How well do first-principles methods describe Li2Sb (P-62c)?

Density: calculated: DFT-r2SCAN 3.79 g/cm³ | lab: 3.79 g/cm³ (Mg2Ga type, directly measured density)
Lattice constant c: calculated: DFT-r2SCAN 6.624 Å | lab: 6.527 Å (diffraction)
Lattice constant a: calculated: DFT-r2SCAN 7.911 Å | lab: 7.946 Å (Mg2Ga type, X-ray diffraction)
Volume: calculated: DFT-r2SCAN 19.83 Å³/atom | lab: 19.83 Å³/atom (diffraction)